- InAl<sub>3</sub>Ga<sub>3</sub>P<sub>4</sub>Sb<sub>3</sub> (#8): SevenNet-0+D3(BJ) (machine-learned potential) (remark: without LO-TO splitting) highest phonon wavenumber at q = 0 (without LO–TO splitting) 419 cm^-1
- rock-salt InAs, +2% biaxial (001) strain at constant perpendicular cell length: DFT-PBEsol (remark: without LO-TO splitting) highest phonon wavenumber at q = 0 (without LO–TO splitting) 129 cm^-1 [experiment: unstrained InAs (F-43m): highest zone-centre phonon 216.3 cm⁻¹ (Raman line scan)]
- BaAuNiAs<sub>2</sub> (#119): r²SCAN+rVV10 ΔH<sub>f</sub> -0.56 eV atom⁻¹
- LiAg<sub>2</sub>NbS<sub>4</sub> (#111): DFT-HSE06 highest Gamma-point phonon wavenumber of the calculated cell 445.3 cm^-1
- BeCuAgGeS<sub>4</sub> (#82), fixed BeCuAgGeSe<sub>4</sub> cell: MACE-MPA-0 (machine-learned potential) (remark: without LO-TO splitting) highest phonon wavenumber at q = 0 (without LO–TO splitting) 399 cm^-1
- RuCoAl (#63): r²SCAN+rVV10 volume 12.8 Å³/atom
- ordered Ge<sub>0.125</sub>Si<sub>0.875</sub> (#8), -1.6% (001) biaxial strain: DFT-PBEsol elastic strain energy 6.168 meV atom⁻¹, ⟨σ<sub>∥</sub>⟩ (tension positive) -3.058 GPa
- Ba4SeTe3 (Pmmm), -2.4% biaxial strain in the (001) plane: DFT-r2SCAN elastic strain energy 9.981 meV atom⁻¹, ⟨σ<sub>∥</sub>⟩ (tension positive) -1.627 GPa